DFT results

PBE gives the Cd_{Ag} defect in PbAgLaSb [P4/nmm] (1/8 substitution) a density of states within about 0.4 eV of the Fermi level of 0.566 states/eV per atom. PBEsol predicts that the Hf_{Zr} defect in TiZr2N3 [P-3m1] (1/8 substitution) has a density of states within about 0.4 eV of the Fermi level of 0.343 states/eV per atom. r2SCAN gives NbCo2 [I41/amd] a density of states within about 0.4 eV of the Fermi level of 1.480 states/eV per atom. PBE gives CoNiAl2 [Pmma] a density of states within about 0.4 eV of the Fermi level of 0.544 states/eV per atom. r2SCAN gives Ni4MgMnSn2 [P4/mmm] a density of states within about 0.4 eV of the Fermi level of 0.532 states/eV per atom, a spin polarisation near the Fermi level of -18.55 % and a largest spin moment on one atom of 3.919 μB. PBEsol gives potassium hexafluororhodate(IV) (K2RhF6) [P-3m1] a density of states within about 0.4 eV of the Fermi level of 0.560 states/eV per atom, a spin polarisation near the Fermi level of -59.47 % and a largest spin moment on one atom of 0.527 μB. PBEsol gives CrLaGe3 [P63/mmc] a density of states within about 0.4 eV of the Fermi level of 0.399 states/eV per atom, a spin polarisation near the Fermi level of -15.36 % and a largest spin moment on one atom of 1.396 μB. As measured, it has an ordered moment of 1.22 μB (hexagonal BaNiO3-type, for Cr, neutron diffraction). LAK predicts that Al3Ni2Ti [P-3m1] has a density of states within about 0.4 eV of the Fermi level of 0.715 states/eV per atom. PBEsol gives the Cl_{O} defect (next to 4 Ni) in NiAuO2 [P-4m2] (doped with 25% chlorine) a density of states within about 0.4 eV of the Fermi level of 0.648 states/eV per atom, a spin polarisation near the Fermi level of -4.43 %, a net spin moment of the cell of 1.3 μB and a largest spin moment on one atom of 0.558 μB. TPSS gives the Al_{Si} defect (next to 4 C) in Si2CGe [P-4m2] (doped with 25% aluminum) a density of states within about 0.4 eV of the Fermi level of 0.141 states/eV per atom. PBE predicts that P substituting for Ge (site 1 of 5) in SnGe [Cm] (1 in 15) has a density of states within about 0.4 eV of the Fermi level of 0.211 states/eV per atom. r2SCAN gives the Pt_{Ru} defect (site 4 of 7) in RhRu5 [Pmm2] (doped with 10% platinum) a density of states within about 0.4 eV of the Fermi level of 0.964 states/eV per atom. rSCAN predicts that the Zr_{Ti} defect in VTiHfN3 [P-3m1] (doped with 16.7% zirconium) has a density of states within about 0.4 eV of the Fermi level of 0.516 states/eV per atom. LDA predicts that HfTeSe [P3m1] has a density of states within about 0.4 eV of the Fermi level of 0.224 states/eV per atom. rev-vdW-DF2 gives a neutral Si vacancy (site 4 of 4) in ZrTiSi4 [Amm2] (30-atom cell) a density of states within about 0.4 eV of the Fermi level of 0.305 states/eV per atom. LDA predicts that Ga substituting for Sn in SnSb2Se2Te2 [R-3m] (1 in 4) has a density of states within about 0.4 eV of the Fermi level of 0.402 states/eV per atom.